Task: estimate the LDA result for monoclinic HgZnGaP2 in P2/m, #10.
Answer: volume 18 Å^3/atom

Q: What does Stillinger-Weber (force field) give for triclinic Zn4Te2SSe in P1, #1?
A: The volume is 25 Å^3/atom.

Task: estimate the MS2 result for cubic IrSi in F-43m, #216 (at a pressure of 12 GPa).
Answer: volume 17 Å^3/atom
Measurements on IrSi (Pnma) at ambient pressure find a volume of 13.99 Å³/atom (diffraction).

Task: estimate the PET-OMat-S (machine-learned potential) result for triclinic Li2ZnTiH8 in P-1, #2 (uniaxially strained by -3% along [001]) (remark: doubtful: it relaxed to a cell whose proportions differ from the given one's by over 8%).
Answer: volume 9 Å^3/atom

Task: estimate the SevenNet-l3i5 (machine-learned potential) result for Cd2Ta2O7 in Fd-3m (+3% biaxial strain in the (110) plane).
Answer: volume 14 Å^3/atom
Experimentally, unstrained Cd2Ta2O7 (Fd-3m) has a volume of 12.71 Å³/atom (diffraction).

Q: What does GFN1-xTB (tight binding) give for orthorhombic SnGe in Imm2, #44 (uniaxially strained by +3.6% along [010])?
A: The volume is 29 Å^3/atom.

Task: estimate the GGA-PBE result for hexagonal TaCo6In in P6_3/mmc, #194.
Answer: volume 13 Å^3/atom

Q: What does CHGNet 0.3.0 (machine-learned potential) give for fluorite-type SrCl2 in Fm-3m, #225 (-2% biaxial strain parallel to (001))?
A: The volume is 28 Å^3/atom.
As measured, unstrained SrCl2 (Fm-3m) has a volume of 28.23 Å³/atom (diffraction).